Calculations on cubic Ce₃CrN (space group Pm3̄m) with r2SCAN (remark: doubtful) yield a v_L (polycrystal) of 3.185 km/s, a transverse elastic wave velocity in the polycrystal of 2.069 km/s and a Debye temperature (elastic) of 233.4 K.
Calculations on rhombohedral In₃Ga₂Al₂As₇ (space group R3m) (using the In₃Ga₂Al₂Sb₇ cell parameters) with r2SCAN yield a minimum optical phonon frequency ω_min at the Γ point (imaginary modes negative) of 29.26 cm^-1.
With PBEsol, we obtain for orthorhombic CdZn₃S₄ (space group Pmm2) (remark: without LO-TO splitting) an ω_max(Γ) of 332 cm^-1.
Calculations on TiCo7 (space group Fm-3m) with BLYP (remark: doubtful) yield a net magnetization of 1.14 μB per atom.
With PET-OMAD-S (machine-learned potential), we obtain for hexagonal LiZr₃ (space group P6₃/mmc) a B_0 of 72 GPa.
With M06, we obtain for Na2GeMoN4 (space group I-4) (+0.8% uniaxial strain along [001]) a calculated bandgap energy of 3.73 eV.
Calculations on rhombohedral In₂Ga₂Al₃N₇ (space group R3m) with PBEsol yield a mean atomic volume of 12.1 Å³/atom.
Calculations on Zr2InGa (space group P4/mmm) with HSE06 yield a DOS near E_F (about ±0.2 eV) of 0.458 states/eV per atom, a mean Fermi velocity ⟨v_F⟩ of 5.773 10⁵ m/s, a shear modulus (VRH average) of 58.10 GPa, a Young's modulus (Voigt–Reuss–Hill average) of 147.5 GPa, an elastic constant C11 of 186.8 GPa and an elastic constant C12 of 67.62 GPa.
With PBEsol, we obtain for tetragonal Pd₂AgSn (space group P4/mmm) a mean atomic volume of 16.5 Å³/atom.
With r2SCAN, we obtain for orthorhombic Li₃NbSe₂Te₂ (space group Cmm2) (remark: doubtful: two programs disagree under PBEsol) a lattice parameter b of 9.450 Å and a c lattice constant of 6.445 Å.
With r2SCAN+D3(BJ), we obtain for monoclinic W₅S₆Se₄ (space group Cm) a direction-averaged hole mass m_h (harmonic mean) of 0.723 m_0.
Calculations on monoclinic K₂TlGaSe₆ (space group Cm) with r2SCAN yield a heat of formation of -0.56 eV/atom.
With LDA, we obtain for SbSeCl (space group C2/m) a mean atomic volume of 25.6 Å³/atom.
With AM05, we obtain for monoclinic Co₅Ge (space group P2/m) a DOS near E_F (about ±0.4 eV) of 1.314 states/eV per atom, a degree of spin polarisation around E_F of -55.05 % and a highest spin moment of any atom of 1.424 μB.
With rSCAN, we obtain for Mg2AsCl (space group P4/mmm) a heat of formation of -1.11 eV/atom.
Experimentally, SiO2 (P3221) has a highest zone-centre phonon of 1157 cm⁻¹ (1.5 K, infrared reflectivity fit). With r2SCAN, we obtain for alpha-quartz silicon dioxide (space group P3₂21) (remark: without LO-TO splitting) an ω_max(Γ) of 1166 cm^-1.
Calculations on monoclinic K₂ThSnSe₂S₂ (space group P2/m) with r2SCAN (remark: doubtful) yield a direction-averaged hole mass m_h (harmonic mean) of 0.528 m_0.
Calculations on monoclinic Sn₆SiGe₅ (space group Cm) with MACE-MPA-0 (machine-learned potential) yield a mean atomic volume of 28.6 Å³/atom.
With DD-PBE0, we obtain for monoclinic NaLiAu₂Pb₂Te₄ (space group P2) a calculated bandgap energy of 1.22 eV.
Calculations on rhombohedral SrMgCu₂ (space group R3m) with optPBE-vdW yield a heat of formation of -0.09 eV/atom.
Calculations on AlGaO2Cl2 (space group Pmm2) with r2SCAN+rVV10 (remark: doubtful) yield a direction-averaged hole mass m_h (harmonic mean) of 1.947 m_0.
Calculations on monoclinic Ba₂Ag₂S₂Se (space group C2/m) (biaxially strained by +1.5% in the (001) plane) with HSE06 yield a distance from Ba to its farthest first-shell neighbor of 3.676 Å and an out-of-plane strain normal to (001) of -0.708 %.
With PET-OMAD-S (machine-learned potential), we obtain for hexagonal Ba₂Ge₃Si (space group P6̄m2) a B_0 of 42 GPa.
Calculations on tetragonal double perovskite Sr₂CdWO₆ (P = 6 GPa) with r2SCAN+D3(BJ)-ATM yield a static ε_r of 22.5.
With PBEsol+DMFT, we obtain for MnSi2 (space group P6222) a maximum long-time d-shell magnetic moment in the paramagnetic phase of 0.669 μB, a max. d-shell μ_inst of 1.923 μB and a quasiparticle mass renormalization of 1.815.
With LDA, we obtain for SrCaAu2Zn (space group Imm2) a DOS near E_F (about ±0.2 eV) of 0.448 states/eV per atom.
With SevenNet-l3i5 (machine-learned potential), we obtain for monoclinic Cu₄Hg₂SiGeS₈ (space group Pm) a B_0 of 66 GPa.
Calculations on monoclinic Ir₂SOCl₂ (space group Pm) with vdW-DF-C09 (remark: doubtful: the cell and its end members may not have kept one structure) yield a formation energy referenced to the P3m1 phases of IrSCl and IrOCl of 11.15 meV/atom.
With PBEsol, we obtain for tetragonal BeCd₄S₅ (space group I4̄) (P = 0.5 GPa) a mean atomic volume of 21.9 Å³/atom.
Calculations on monoclinic Cd₂Hg₃STe₄ (space group Cm) with N12 yield a calculated bandgap energy of 0.00 eV.
With B1WC, we obtain for rhombohedral HgPb₃Se₃Te (space group R3m) a mean atomic volume of 30.0 Å³/atom.
With r2SCAN+D3(BJ), we obtain for rhombohedral Ca₃Sb₂S₄Te₂ (space group R3̄m) (remark: without LO-TO splitting) an ω_max(Γ) of 319 cm^-1.